Calculated properties

As measured, unstrained K3As (P63/mmc) has a volume of 36.99 Å³/atom (diffraction). According to LDA, K<sub>3</sub>As (space group Fm-3m, cubic) (-1% biaxial strain parallel to (110)) has a cell volume per atom of 29.5 Å³ per atom.
According to PBE, Mn3IrC (space group P-4m2) has a D<sub>calc</sub> of 10.73 g/cm3, a ⟨d<sub>NN</sub>⟩ of 2.069 Å, a unit-cell edge length a of 3.836 Å, a c lattice constant of 3.881 Å and a mean bond length between the C site and its 6 nearest neighbours of 1.928 Å.